Simulation summary

SnC in P3m1
functional: HSE03
calculated electronic band gap: 1.46 eV

IrCo3 in Cmc21, +1.6% biaxial strain in the (001) plane
functional: PBE
a-axis length: 8.424 Å
lattice parameter b: 5.217 Å
c: 4.445 Å
volumetric mass density: 12.55 g/cc
average nearest-neighbor distance ⟨dNN⟩: 2.554 Å
minimum first-shell coordination distance d_min of Co: 2.551 Å

ZnMn₂S₃ in C2/c
functional: PET-OMat-S (machine-learned potential)
remark: not the ground state
isotropic shear modulus μ (Hill approximation): 38.84 GPa
VRH Young's modulus: 96.46 GPa
highest Γ-point phonon frequency of the simulation cell: 261.2 1/cm
energy relative to the Immm ordering: -0.373 meV/atom
Voigt-Reuss-Hill Poisson ratio ν_VRH: 0.242
polycrystalline longitudinal elastic wave velocity vl: 5.106 km s⁻¹

Ni₄ScLuO₈ in C2/m
functional: PBE
electronic density of states near the Fermi level (within about 0.4 eV): 0.388 states/eV per atom

GaAlCdS₄ in I4̄, -3% biaxial strain in the (110) plane
functional: rev-vdW-DF2
mean atomic volume: 21.8 Å^3/atom

ZnIn2Se4 in Aem2
functional: r2SCAN
remark: doubtful: it includes the strain energy of another functional's geometry
heat of formation: -0.74 eV/atom

W₂TaMo in P4/mmm
functional: MS2
electronic density of states near the Fermi level (within about 0.2 eV): 0.365 states/eV per atom
average vF: 8.049 10⁵ m/s

ZrPCl in P3m1, -2.4% biaxial strain in the (0001) plane
functional: PET-OMAD-S+D3(BJ) (machine-learned potential)
strain energy per atom: 10.21 meV/atom
mean in-plane stress σ∥ (positive = tensile): -3.218 GPa

Y₂GaBN₄ in Pm
functional: PBEsol
heat of formation: -1.09 eV/atom

Pt₃S₂Se₄ in C2/m
functional: PBE+D3(BJ)
remark: doubtful
electronic density of states near the Fermi level (within about 0.2 eV): 0.144 states/eV per atom

Fe2GeO4 in Fd-3m, on the lattice of Co2GeO4
functional: PBEsol
electronic density of states near the Fermi level (within about 0.4 eV): 0.437 states/eV per atom
spin polarisation near the Fermi level: -98.67 %
highest spin magnetic moment among all atomic sites: 3.547 Bohr magnetons
measured: Fe2GeO4 (Fd-3m): ordered moment = 3 μB (for Fe, give or take 0.1, in a non-coplanar order with six propagation vectors, by neutron diffraction, on a single crystal)

GaAgCoSb in Pmn2₁
functional: PBE
electronic density of states near the Fermi level (within about 0.2 eV): 0.576 states/eV per atom